DFT results

compound  space group  case  lab value  method  remark  result
orthorhombic Sr₂CuO₃ (distrontium copper trioxide)  Immm, orthorhombic  neutral Vac_{O} defect (next to 1 Cu), 30-atom simulation cell  -  PBE  doubtful: the average over energy may be far from the value at the Fermi level itself, and can even change the other way  average DOS within approximately ±0.4 eV of the Fermi level 0.159 states/eV per atom
hexagonal Cu₂SnBi  P6̄m2, hexagonal  -  -  PBEsol  doubtful  average band velocity magnitude at E_F 8.408 10⁵ m/s
monoclinic ordered Si₀.₅Ge₀.₂₅Sn₀.₂₅  Cm, monoclinic  neutral Si_{Sn} defect (site 2 of 3), 36-atom supercell, elemental reference states  -  LDA  -  formation energy -0.17 eV
WMoS4  R3m  neutral O interstitial, 24-atom cell  Mo0.5W0.5S2 (R3m): band gap = 2.2 eV (nanostructure, 1 layer, 295 K, scanning tunnelling spectroscopy)  LDA  -  theoretical maximum gap around the Fermi energy 0.493 eV; theoretical energy of the lowest unoccupied state relative to the highest occupied state 0.493 eV
hexagonal LaNiSnH₂  P6₃/mmc, hexagonal  (112̄0) surface plane, thickness t = 8.9 Å  -  PBE  -  theoretical bandgap energy 0.00 eV
In2SeS  P63mc  Ga substituting for In (next to 1 In and 3 Se), 1 in 16  -  PBE+D3  -  theoretical maximum gap around the Fermi energy 0.619 eV; theoretical energy of the lowest unoccupied state relative to the highest occupied state 0.619 eV
orthorhombic ordered NaMgSb₀.₅As₀.₅  Pmma, orthorhombic  (110) surface plane, thickness t = 4.5 Å  -  PBEsol  -  E_vac − E_CBM 2.71 eV
beta-gallium(III) nitride  -  -  band gap = 3.27 eV (zincblende, direct)  PBEsol  -  theoretical bandgap energy 1.73 eV
MgZn3O4  Cm  (010) surface, 8.1 Å film  -  PBE+D3  doubtful: it includes the strain energy of another functional's geometry  specific surface energy 1.38 J/m2
tetragonal Cu₂As  P4/nmm, tetragonal  (001) surface plane, thickness t = 11.9 Å  -  PET-MAD-S 1.6 (machine-learned potential)  -  specific surface energy 0.75 J/m2
trigonal Ga₄Al₂N₅P  P3m1, trigonal  -  -  r2SCAN  -  lattice parameter a 3.259 angstrom; unit-cell parameter c 16.17 angstrom
tetragonal Ag₃Al₄  I4/mmm, tetragonal  neutral Vac_{Al} defect (next to 4 Ag and 8 Al), 35-atom supercell, Ag-rich conditions  -  LDA  doubtful: it includes the strain energy of another functional's geometry  formation energy 0.81 eV
tetragonal CuZnAl₄  I422, tetragonal  Cd_{Cu} defect, 1/4 substitution  -  PBEsol  doubtful: it includes the strain energy of another functional's geometry  substitutional energy 1.41 eV
hexagonal TaN (tantalum mononitride)  P6₃/mmc, hexagonal  (101̄0) surface plane, thickness t = 5.1 Å  -  PBE  -  specific surface energy 2.07 J/m2
InSb  -  (110) film, about 9 Å thick  -  PBEsol+D3(BJ)  -  E_vac − E_CBM 3.69 eV
monoclinic La₃Al₁₁  C2/m, monoclinic  neutral Vac_{Al} defect (10-fold site), 28-atom simulation cell  -  AM05  -  average DOS within approximately ±0.4 eV of the Fermi level 0.374 states/eV per atom
orthorhombic ZnB₂CSi  Pmn2₁, orthorhombic  -  -  LDA  -  average volume per atom 12.1 Å³ per atom
monoclinic ordered CdInAl₀.₅Ga₀.₅O₄  C2/m, monoclinic  -  -  SevenNet-0 (machine-learned potential)  -  arithmetic mean of the Voigt and Reuss shear moduli 47.29 GPa; VRH Young's modulus 127.6 GPa; largest normal-mode wavenumber at the simulation cell's Brillouin-zone center 615.1 cm-1; mixing enthalpy with respect to Imma CdInGaO₄ and Imma CdInAlO₄ 0.289 meV/atom
monoclinic CdMnCl₄  C2/m, monoclinic  isolated sheet, thickness 1 layer  -  LDA  -  ionization energy 6.46 eV
rhombohedral ZnSiN₂ (zinc silicon nitride)  R3m, rhombohedral  -  -  PET-OMAD-S (machine-learned potential)  -  enthalpy of formation -0.63 eV/atom
monoclinic ordered Ge₀.₈Si₀.₂  C2/m, monoclinic  -  Ge0.8Si0.2 (diamond, random alloy, Fd-3m): band gap = 0.85 eV (300 K)  r2SCANh  -  theoretical maximum gap around the Fermi energy 1.231 eV; theoretical energy of the lowest unoccupied state relative to the highest occupied state 1.231 eV
tetragonal Fe₆CoPdNi₂  P4mm, tetragonal  -  -  LDA  -  average DOS within approximately ±0.4 eV of the Fermi level 1.043 states/eV per atom; spin polarization near the Fermi level -52.72 %; largest single-site spin moment (m_max) 2.836 μ_B
tetragonal Th₂Ag  I4/mcm, tetragonal  (101) surface plane, thickness t = 11.3 Å  -  r2SCAN  -  specific surface energy 1.26 J/m2
rhombohedral ordered GaTe₀.₅Se₀.₅  R3m, rhombohedral  (0001) biaxial strain ε_∥ = -1%, ordered-cell indexing  -  PBE+D3(BJ)  -  lattice parameter a 3.899 angstrom; unit-cell parameter c 24.48 angstrom
SnSi4C5  I-4m2  neutral C vacancy (site 3 of 3), 50-atom cell  -  r2SCAN  -  mean outward displacement of first-shell atoms from the defect site -0.062 angstrom; largest displacement of a host atom 0.216 angstrom
α-V2O5  Pmmn  -  optical gap = 2.38 eV (orthorhombic layered (Pmmn), optical reflectance)  PBE+D3(BJ)  -  theoretical bandgap energy 1.85 eV
rhombohedral PtSnMoSe₆  R3, rhombohedral  isolated sheet, 2L  -  r2SCAN+rVV10  doubtful: the cells may differ in a second way, such as a distortion that only some of them made, so their differences needn't come from the stated change  theoretical direct gap E_g,dir 0.463 eV
monoclinic PtCuAl₂  P2₁, monoclinic  (001) surface plane, thickness t = 14.5 Å  -  PBEsol  -  average nearest-neighbor distance ⟨d_NN⟩ 2.513 angstrom; film thickness (nucleus to nucleus) 12.91 angstrom; smallest interatomic separation 2.455 angstrom
monoclinic ordered AlAs₀.₂₅Sb₀.₇₅  Cm, monoclinic  (010) surface plane, thickness t = 4.3 Å  -  LDA  doubtful: it includes the strain energy of another functional's geometry  specific surface energy 0.62 J/m2
rhombohedral BiSbFe₂O₆  R3, rhombohedral  Pb_{Fe} defect (6-fold site), 1/8 substitution  -  PBE  -  lattice parameter a 5.718 angstrom; unit-cell parameter c 14.69 angstrom; doped-site bond distance d_avg, averaged over the 6 nearest neighbours 2.340 angstrom; ΔV_atom/V_atom 8.008 %
ScAlO3  R3c  -  -  HSE06  -  theoretical bandgap energy 6.69 eV
R8 germanium  -  Mn_{Ge} defect (site 1 of 2), 12.5% Mn-doped, under +2.4% (0001) epitaxial strain  -  LDA  -  average DOS within approximately ±0.4 eV of the Fermi level 0.486 states/eV per atom; net spin magnetisation per cell 0.000 μ_B; largest single-site spin moment (m_max) 0.000 μ_B